Calculated properties

compound & space group & theory & result & measured \\
\hline
ordered Mg0.5Zn0.5S & #156 & DFT (r2SCAN) & distance between the nearest zinc and sulfur atoms 2.34 Å; distance between the nearest magnesium and sulfur atoms 2.41 Å & - \\
CsGdBeF6 & #11 & DFT (r2SCAN) & hole effective mass along the b axis 36 m₀; effective mass of holes at 10° to the a-axis 38 m₀ & - \\
cubic antiperovskite Ca3SiO & - & GW (G0W0 from HSE06) & theoretical energy gap 0.82 eV & Ca3SiO (Pnma): band gap = 0.87 eV (powder, diffuse reflectance) \\
AgIn3Sn2 & #65 & DFT (r2SCAN) & worst-axis ρ0λ 16.4 ×10⁻¹⁶ Ω m² & - \\
Sn3AsP2 & I4/mmm & DFT (r2SCAN) & DOS at the Fermi level 0.31 per eV per atom & - \\
CaEu2Cu2O6 & #15 & r2SCAN+U & interband ε2 at 3 eV 2.1; interband ε2 at 5 eV 1.7 & - \\
TiCrAs & #189 & DFT (r2SCAN) & Vzz at the Ti nucleus -2.94 ×10²¹ V/m²; EFG asymmetry parameter η at the Ti site 0.31; Ti quadrupolar coupling constant CQ (absolute value) 17.5 MHz; frequency of the uppermost Ti NQR line 3.72 MHz; Vzz at the Cr nucleus -1.76 ×10²¹ V/m²; EFG asymmetry parameter η at the Cr site 0.15 & - \\
TlMgPuCl6 & P-31c & r2SCAN+U & theoretical energy gap 2.00 eV & - \\
Cr2VTe6 & #12 & r2SCAN+rVV10 & average volume per atom 26.0 Å^3/atom & - \\
K2H2Se & #15 & r2SCAN shifted to the HSE06 gap & refractive index at 33° from [001] at a wavelength of 589 nm 1.85; refractive index along the b axis at 589 nm 1.90; n (λ = 589 nm, E at 54° to a) 1.91 & - \\
ordered Ba0.125Sr0.875NbO3 & #221 & DFT (r2SCAN) & formation energy -3.10 eV/atom & - \\
Ti2Ni4Al3 & #164 & DFT (r2SCAN) & mean atoms-in-molecules (AIM) charge on Ti 1.36 e; mean atoms-in-molecules (AIM) charge on Ni -1.56 e; mean atoms-in-molecules (AIM) charge on Al 1.17 e & - \\
Tl2Se2O5 & #1 & r2SCAN shifted to the HSE06 gap & n (λ = 589 nm, E at 21° to a) 1.95; refractive index at 51° from [001] at a wavelength of 589 nm 1.98; index of refraction at 34° to the b-axis for a wavelength of 589 nm 2.07 & - \\
CaP15 & #2 & r2SCAN+rVV10 & C45 -2.1 GPa; C46 -3.8 GPa; C56 -6.0 GPa & - \\
La2RhIr3Ge4 & #115 & DFT (r2SCAN) & theoretical energy gap 0.00 eV & - \\
KNaIrBr6 & #149 & hybrid DFT (HSE06) & max. abs. magnetic moment per Ir atom (within atomic spheres) 0.62 μB & - \\
In2GaSn & #123 & DFT (r2SCAN) & distance between the nearest gallium and tin atoms 3.09 Å; nearest-neighbour spacing d(In–In) 3.09 Å & - \\
Hf3CoRh2 & #123 & DFT (r2SCAN) & worst-axis ρ0λ 48.6 ×10⁻¹⁶ Ω m² & - \\
Mg6Pt2Ag & #164 & DFT (r2SCAN) & distance between the nearest magnesium and silver atoms 2.63 Å; distance between the nearest magnesium and platinum atoms 2.71 Å & - \\
Tl3Mn2USe6 & C2/m & r2SCAN+rVV10 & depth of the other spin channel's band edge below the valence band maximum 0.22 eV; E_CBM(opposite spin) − E_CBM 0.50 eV & - \\
ZrTi2Ge & Cmcm & DFT (r2SCAN) & interband ε2 at 0.5 eV 42; interband ε2 at 0.75 eV 28; interband ε2 at 1 eV 28; interband ε2 at 1.25 eV 26; interband ε2 at 1.5 eV 31; interband ε2 at 2 eV 17 & - \\
YBiBr6 & C2 & r2SCAN+rVV10 shifted to the HSE06 gap & index of refraction at 589 nm for light polarized perpendicular to the ab-plane 2.12; RI at 589 nm (along a) 2.18; refractive index along the b axis at 589 nm 2.18 & - \\
ScCu2Si2 & I4/mmm & DFT (r2SCAN) & Vzz at the Sc nucleus 1.07 ×10²¹ V/m²; EFG asymmetry parameter η at the Sc site 0.00; Sc quadrupolar coupling constant CQ (absolute value) 5.67 MHz; frequency of the uppermost Sc NQR line 1.22 MHz; Vzz at the Cu nucleus -0.70 ×10²¹ V/m²; EFG asymmetry parameter η at the Cu site 0.00 & - \\
La8Cu2Al & #12 & DFT (r2SCAN) & La 5d PDOS at EF (states/eV/La atom) 0.75; La 4f PDOS at EF (states/eV/La atom) 0.091; Cu 3d PDOS at EF (states/eV/Cu atom) 0.077; Al 3p PDOS at EF (states/eV/Al atom) 0.31 & - \\